When bulk Ga0.5In0.5P (alloy, F-43m) is measured, the band gap is 1.9 eV (298 K, direct, random alloy (disordered Ga/In)). When the (11-20) surface of InGaP2 (space group P3m1) (10.0 Å film) is calculated with HSE06@PBE, the theoretical smallest direct gap is 2.186 eV.
In experiments on bulk CaSe (NaCl type, Fm-3m), the band gap is 3.85 eV (single crystal, 2 K, indirect, X conduction band to Gamma valence band). When a (0 0 1) slab of NaCl-type calcium monoselenide (11.9 Å film) is calculated with HSE06@PBE, the theoretical E_gap is 3.4 eV.
When the (001) surface of CaAg (space group Cmcm) (9.1 Å film) is calculated with LDA (remark: doubtful: it includes the strain energy of another functional's geometry), the surface energy σ is 0.9 J m-2.
When the (11-20) surface of In5NAs4 (space group R3m) (6.3 Å film) is calculated with PBE, the nearest-neighbor distance averaged over all atoms is 2.508 Å, the film thickness measured between the outermost atomic centers is 4.946 Å and the closest atom–atom distance is 2.104 Å.
We ran PBEsol on Bi substituting for Ti in HfZrTiN3 (space group P3m1) (1 in 4) and found that its DOS within ~0.4 eV of EF is 0.354 states/eV per atom.
We ran PBE on HfMoP2 (space group Imm2, orthorhombic) and found that its E_form is -0.9 eV/atom.
When a neutral aluminum vacancy defect (Vac_Al) in ordered Sc0.5In0.25Al0.25N (space group P3m1, trigonal) (32-atom cell, from the pure elements) is calculated with PBEsol, the E_form is 8.2 eV.
When a neutral arsenic vacancy defect (Vac_As) in ordered In0.5Ga0.5P0.5As0.5 (space group R3m, rhombohedral) (under +1.5% of biaxial strain in the (0001) plane (on the ordered crystal's own axes), 28-atom cell) is calculated with LDA, the theoretical maximum gap around the Fermi energy is 0.511 eV and the theoretical E_LUMO − E_HOMO is 0.000 eV.
When a 2D form of ordered MoS1.5Te0.5 is calculated with LAK, the electron affinity is 4.0 eV.
When RuCuAl4 (space group R-3m, rhombohedral) is calculated with PBEsol, the a is 4.084 Å, the unit cell dimension c is 20.29 Å, the crystal density is 4.633 g cm⁻³, the nearest-neighbor distance averaged over all atoms is 2.502 Å and the closest atom–atom distance is 2.498 Å.
We ran r2SCAN on a (10-10) slab of Li3Al2GaO6 (space group P31m, trigonal) (4.6 Å film) and found that its theoretical E_gap is 2.8 eV.
When ordered W0.5Mo0.5SSe (space group Pm, monoclinic) is calculated with r2SCAN+D3(BJ), the a is 5.596 Å, the b is 3.233 Å, the unit cell dimension c is 12.74 Å and the conventional-cell β is 90.00 deg.
We ran LDA on a (0 1 0) slab of ordered BiSbSe1.5Te1.5 (space group Cm, monoclinic) (8.4 Å film) and found that its electron affinity is 4.4 eV.
When a neutral Ga-on-Al antisite (site 2 of 2) in Ga3AlSb4 (space group Pm) (32-atom cell, from the pure elements) is calculated with LDA (remark: doubtful: it includes the strain energy of another functional's geometry), the E_form is 0.1 eV.
When the (11-20) surface of NiTeSe (space group P3m1) (9.2 Å film) is calculated with r2SCAN+rVV10 (remark: doubtful: it includes the strain energy of another functional's geometry), the surface energy σ is 0.9 J m-2.
We ran PBEsol on a neutral Si vacancy (next to 1 Ge and 3 Sn) in Si2GeSn (space group P3m1) (36-atom cell, from the pure elements) (remark: doubtful: it includes the strain energy of another functional's geometry) and found that its E_form is 0.9 eV.
We ran LDA on a (1 0 0) slab of YSc2InN4 (space group I-4m2, tetragonal) (6.9 Å film) and found that its theoretical E_gap is 0.8 eV.
We ran PBEsol on a neutral O vacancy (next to 2 Ir and 1 Ti) in TiIrO4 (space group Cmmm) (24-atom cell, from the pure elements) and found that its E_form is 3.7 eV.
We ran TPSS on neutral antisite aluminum on the iridium sublattice (Al_Ir) in Ir3Al (space group Pm-3m, cubic) (32-atom cell, Ir-rich) (remark: doubtful: it includes the strain energy of another functional's geometry) and found that its E_form is 0.4 eV.
We ran PBE on a neutral hafnium vacancy defect (Vac_Hf) in a sheet of Hf2ZrS6 (36-atom cell) (remark: doubtful: the moment doesn't fit the electron count, so bands are partly filled on this k-mesh) and found that its theoretical maximum gap around the Fermi energy is 1.117 eV and its theoretical E_LUMO − E_HOMO is 0.000 eV.
When tin substituting for antimony (Sn_Sb) (site 1 of 2) in a sheet of GeSb2S2Te2 (25% Sn) is calculated with r2SCAN (remark: doubtful), the vacuum work function is 5.0 eV.
As measured, InN (P63mc) has a volume of 15.39 Å³/atom (diffraction). When rock-salt indium(III) nitride (space group Fm-3m, cubic) is calculated with PBEsol, the average volume per atom is 12 Å³ per atom.
When a 2D form of 1T-PtSSe (4 layers) is calculated with optB88-vdW (remark: doubtful: the gap is so narrow that the bands may be crossed or inverted), the theoretical E_gap is 0.1 eV.
As measured, the (110) surface of ZnTe (F-43m) has an ionisation energy of 5.75 eV ((110) face). When a (1 1 0) slab of sphalerite zinc telluride (13.0 Å film) is calculated with PBEsol, the IP is 5.1 eV.